Formula & Space group & System & Theory & Result & experiment \\
\hline
geikielite (magnesium metatitanate) & R$\bar{3}$, #148 & - & rigid-ion Morse (force field) & volume 10.6 Å³ per atom & volume 10.25 Å³/atom (diffraction) \\
BaCu$_2$S$_3$ & Cmcm, #63 & - & PET-OMat-S (machine-learned potential) & lowest optical phonon at the zone centre (negative if imaginary) 49.14 cm⁻¹ & - \\
ZnPbSSe & P3m1, #156 & - & HSE06@PBE & calculated smallest direct gap 2.162 eV & - \\
beta-manganese(II) pyrovanadate & - & +2.4% uniaxial strain along [010], other dimensions held & DFT (PBE) & largest spin moment on one atom 4.165 μB; energy relative to the unstrained cell 2.939 meV/atom; uniaxial stress, positive in tension 3.291 GPa & unstrained Mn2V2O7 (alpha, triclinic, P-1): ordered moment 5.19 μB (single crystal, for Mn, 4 K, single-crystal neutron diffraction refinement) \\